Experiment gives unstrained WIn6O12 (R-3) a volume of 12.19 Å³/atom (diffraction). When WIn6O12 in R-3 (uniaxially strained by +1% along [11-20]) is calculated with GGA-PBEsol, the average volume per atom is 12.3 Å^3/atom.

When MnCdS2 in P3m1 is calculated with PET-OMat-S (machine-learned potential) (remark: not the ground state), the average volume per atom is 24.1 Å^3/atom.